ZrHfSi2 (space group Pmn21) by LAK → density of states within about 0.4 eV of the Fermi level 0.261 states/eV per atom
VPt₂Ga (space group P6₃/mmc, hexagonal) by mBEEF → density of states within about 0.4 eV of the Fermi level 0.883 states/eV per atom, spin polarisation near the Fermi level 46.51 %, largest spin moment on one atom 1.529 μB
MgHfZrPd (space group P4mm) by PET-MAD-S 1.6 (machine-learned potential) → bulk modulus 81 GPa
BaSrZn₂Si₂ (space group P4mm, tetragonal) by r²SCAN → density of states within about 0.4 eV of the Fermi level 0.146 states/eV per atom
CoPb₂ (space group I4/mcm, tetragonal) by PBEsol+DMFT → largest lasting moment of a d shell in the paramagnet 0.466 μB, largest instantaneous moment of a d shell 1.481 μB, mass enhancement of the quasiparticles 1.700
In₃AsSb₂ (space group F222, orthorhombic) by HSE06 → volume 25.7 Å³ per atom
Mg4RhNiAuAg (space group R-3m), 2 + 2 superlattice by PBEsol → volume 15.8 Å³ per atom
Ca₄Pt₄ZnCd (space group Pmmn, orthorhombic), 2/2 SL by r²SCAN → density of states within about 0.4 eV of the Fermi level 0.376 states/eV per atom
Ti₁₀VCr (space group P-62m, hexagonal), 1/1 SL by SevenNet-0 (machine-learned potential) → shear modulus (Hill average) 16.59 GPa, Young's modulus (Hill average) 47.54 GPa, elastic constant C11 135.8 GPa, elastic constant C12 115.4 GPa, elastic constant C13 100.8 GPa, elastic constant C33 157.1 GPa
Mg₃ZnSe₄ (space group P-43m, cubic) by mBJ → hole mass (harmonic mean over directions) 0.634 m_e, median energy of the optical transitions 7.123 eV
Sr₂MgGa₇ (space group P-4m2, tetragonal) by PBEsol → density of states within about 0.4 eV of the Fermi level 0.259 states/eV per atom
Nb₃Si (space group Pmmn, orthorhombic) by r²SCAN → volume 16.7 Å³ per atom; vs measured: Nb3Si (Pm-3m): volume 18.79 Å³/atom (diffraction)
YBiO3 (space group P-3m1), 2 + 2 superlattice by r²SCAN → hole mass (harmonic mean over directions) 0.978 m_e, shear modulus (Hill average) 37.56 GPa, Young's modulus (Hill average) 103.5 GPa, elastic constant C11 216.8 GPa, elastic constant C12 138.9 GPa, elastic constant C13 102.3 GPa
Al₂SeSCl₂ (space group Pm, monoclinic) by mTASK → onset of strong absorption (10 per μm) 6.740 eV, reflectance at 589 nm 8.087 %, refractive index at 589 nm 1.795, extinction coefficient at 589 nm 0.000, refractive index at 193 nm 2.309, extinction coefficient at 193 nm 0.088
MnFe₃PdNi (space group Pm, monoclinic) by r²SCAN → density of states within about 0.4 eV of the Fermi level 0.710 states/eV per atom, spin polarisation near the Fermi level -56.03 %, largest spin moment on one atom 3.336 μB
Pt₂TeSeS₂ (space group P3m1, trigonal), 2/2 SL by OFR2 → computed band gap 0.00 eV
SnGeS₄ (space group I-4, tetragonal), 1/1 SL by WC → hole mass (harmonic mean over directions) 0.561 m_e
La2Se3 (space group P21/m) by PET-OMat-S (machine-learned potential) → formation energy -1.99 eV per atom; vs measured: La2Se3 (I-43d): formation enthalpy -223 kcal/mol, or -1.93 eV/atom (298 K)
MgFePdPt (space group Pmmm, orthorhombic), 2/2 SL by PBEsol → volume 14.4 Å³ per atom
HfPdNiGa (space group F-43m, cubic) by PBEsol → volume 14.8 Å³ per atom
GeHfO₃ (space group R3m, rhombohedral) by r²SCAN → computed band gap 4.03 eV
MgZnSe₂ (space group Cmmm, orthorhombic), 1/1 SL by HSE12 → computed band gap 3.23 eV
Sc4Hf2TlIn (space group P4/mmm), 3 + 3 superlattice by HSE06 → computed band gap 0.00 eV
Mg4S2SeTe (space group P-4m2) by AM05 → formation energy -1.15 eV per atom
CoPd₃ (space group I4/mmm, tetragonal) by PBEsol → computed band gap 0.00 eV
NaAgCd₂In₂S₆ (space group Pm, monoclinic), 1/1 SL by PET-OMat-S (machine-learned potential) → formation energy -0.64 eV per atom
Os₄Al (space group I4/m, tetragonal) by PET-MAD-S 1.6 (machine-learned potential) → volume 14.0 Å³ per atom
rock-salt HfN (space group Fm-3m, cubic) by PBEsol → density of states within about 0.4 eV of the Fermi level 0.298 states/eV per atom
AlCo2 (space group Fd-3m) by MS1 (remark: doubtful: the run may have ended in a false, metastable or unconverged electronic or spin state) → density of states within about 0.4 eV of the Fermi level 0.931 states/eV per atom, spin polarisation near the Fermi level 2.00 %, largest spin moment on one atom 0.913 μB
LiCuAl₂Se₄ (space group I-4, tetragonal) by PET-OMat-S (machine-learned potential) → shear modulus (Hill average) 23.41 GPa, Young's modulus (Hill average) 60.78 GPa, elastic constant C11 70.15 GPa, elastic constant C12 37.77 GPa, elastic constant C13 41.35 GPa, elastic constant C33 70.62 GPa
PbAt₂, free-standing 2D crystal, bilayer, parallel stacking, At above subsurface At by HSE06 → ionization energy 6.25 eV
ScInTe₂ (space group P-3m1, trigonal), 1/1 SL by HSE06 → computed band gap 0.00 eV